Q: What does PET-OMat-S+D3(BJ) (machine-learned potential) give for tellurium trioxide in R-3c?
A: The mean atomic volume is 12 Å^3/atom.
When it is measured, the volume is 11.35 Å³/atom (diffraction).